{"compound": "Ag2Cu7", "space_group": "Immm", "method": "MACE-MPA-0 (machine-learned potential)", "min. optical phonon freq. at Γ (imag. as negative) [1/cm]": 55.04}
{"compound": "Nb₂SnTe₆", "space_group": "C2/m", "method": "MACE-MPA-0 (machine-learned potential)", "remark": "doubtful: it includes the strain energy of another functional's geometry", "formation energy from the elements [eV/atom]": -0.24}
{"compound": "Lu2C3N6", "space_group": "C2/m", "method": "PBEsol", "V/N [A^3/atom]": 11.8, "observed": "Lu2C3N6 (R32): volume = 15.16 Å³/atom (293 K, diffraction)"}
{"compound": "rock-salt cerium nitride", "system": "(111) biaxial strain, ε_∥ = +1%, ε_⊥ = 0", "method": "LAK", "average DOS within approximately ±0.2 eV of the Fermi level [states/eV per atom]": 1.294, "mean carrier speed at the Fermi energy [10⁵ m/s]": 1.981, "strain energy [meV atom⁻¹]": 3.354, "average in-plane stress (tensile positive) [GPa]": 3.271}
{"compound": "WPtNi₂Al₄", "space_group": "R3m", "system": "+0.75% [112̄0] uniaxial strain", "method": "PBEsol", "V/N [A^3/atom]": 13.3}
{"compound": "Sr₃Ge₂O₇", "space_group": "I4/mmm", "system": "-1.5% [110] uniaxial strain", "method": "HSE06", "calculated min. direct gap [eV]": 3.935}
{"compound": "BaFePtP₂", "space_group": "F222", "system": "-4.5% [110] uniaxial strain, lateral dimensions fixed", "method": "HSE12", "average DOS within approximately ±0.4 eV of the Fermi level [states/eV per atom]": 0.355, "maximum atom-resolved spin moment [Bohr magnetons]": 3.124}
{"compound": "ScSbSe₃", "system": "freestanding sheet", "method": "LDA", "calculated E_gap [eV]": 1.07}
{"compound": "Li3PO4", "space_group": "Pnma", "method": "r2SCAN+D3(BJ)-ATM", "V/N [A^3/atom]": 9.6, "observed": "volume = 9.93 Å³/atom (diffraction)"}
{"compound": "CTe2", "space_group": "Pnma", "method": "HSE06+D3(BJ)", "remark": "doubtful: it includes the strain energy of another functional's geometry", "formation energy from the elements [eV/atom]": 1.30}
{"compound": "Ta₂NbTe₄", "space_group": "Pm", "method": "optPBE-vdW", "average DOS within approximately ±0.4 eV of the Fermi level [states/eV per atom]": 0.445}
{"compound": "Pb₃CGe₂", "space_group": "Imm2", "system": "6 GPa", "method": "PBEsol", "average DOS within approximately ±0.2 eV of the Fermi level [states/eV per atom]": 0.144}
{"compound": "Hg₃SnTe₃S", "space_group": "Cm", "method": "PET-OMAD-S (machine-learned potential)", "V/N [A^3/atom]": 26.6}
{"compound": "BaPbTi2O6", "space_group": "Amm2", "system": "+0.8% uniaxial strain along [010]", "method": "SCAN", "strain energy [meV atom⁻¹]": 0.343, "uniaxial normal stress (compression negative) [GPa]": 1.713}
{"compound": "V2GaSi", "space_group": "P63/mmc", "method": "PBEsol", "formation energy from the elements [eV/atom]": -0.03}
{"compound": "Sn₂Ge₂SSe₃", "space_group": "I4/mmm", "method": "PBEsol", "min. optical phonon freq. at Γ (imag. as negative) [1/cm]": -122.3}